Within r2SCAN+D3(BJ)-ATM, a neutral Zn-on-Ag antisite (site 1 of 7) in AuAg14Zn (space group Amm2) (32-atom cell, from the pure elements) is found to have an E_f of -0.02 eV.
Within r2SCAN+SOC, a neutral In interstitial (In_i) in Au12In3Bi (space group Amm2, orthorhombic) (32 atoms/cell) is found to have a DOS within ~0.4 eV of E_F of 0.277 states/eV per atom.
Within PET-OMat-S (machine-learned potential), a neutral N interstitial defect (N_i) in Ca3Ag2Al9 (space group C2/m, monoclinic) (28-atom supercell, referenced to the pure elements) is found to have an E_f of -1.01 eV.
Within GGA-PBEsol, Mg2RuAl (space group Cmcm, orthorhombic) is found to have an average volume per atom of 17.4 Å³ per atom.
SrPtO3(11-20) surface (space group R-3, rhombohedral) (8.3 Å thick film) was studied in HSE, where its calculated smallest direct gap equals 2.304 eV.
Within PET-OMAD-S (machine-learned potential), RbVO3(010) surface (space group Pbcm, orthorhombic) (11.3 Å thick film) is found to have a surface energy of 0.22 J m-2.
Within PET-OMat-S (machine-learned potential), Sr3NiAu(110) surface (space group C2/m, monoclinic) (12.0 Å thick film) is found to have a surface energy of 0.50 J m-2.
Within GGA-PBEsol, CuSn2(001) surface (space group Pnma, orthorhombic) (5.9 Å thick film) is found to have a DOS within ~0.2 eV of E_F of 0.443 states/eV per atom.
Measurements on MgCr2O4 (Fd-3m) find an optical gap of 1.95 eV (nanostructure, diffuse reflectance). A neutral O vacancy (next to 3 Cr and 2 Mg) in MgCr2O4 (space group Cmcm) (42-atom cell) was studied in HSE12s (remark: not the ground state), where its calculated largest E_g near the Fermi energy equals 1.889 eV, its calculated gap between the highest occupied and lowest unoccupied levels equals 1.889 eV, its total spin magnetic moment of the cell equals 36 Bohr magnetons and its maximum spin magnetic moment on a single atom equals 2.929 Bohr magnetons.
Within r2SCAN+rVV10, Zr substituting for Bi (Zr_Bi) in Ca2BiTaO6 (space group R-3, rhombohedral) (1 of 4 replaced) (remark: doubtful) is found to have a total spin magnetic moment of the cell of 0.481 Bohr magnetons and a maximum spin magnetic moment on a single atom of 0.021 Bohr magnetons.
SrMg6Al2 (space group P4/mmm, tetragonal) was studied in GGA-PBEsol, where its DOS within ~0.4 eV of E_F equals 0.454 states/eV per atom.
Ge substituting for Al (Ge_Al) (next to 6 Ni and 2 Ru) in RuNi2Al3 (space group P-3m1, trigonal) (1 of 18 replaced) was studied in PET-MAD-S 1.6 (machine-learned potential), where its substitution energy E_sub equals 1.29 eV.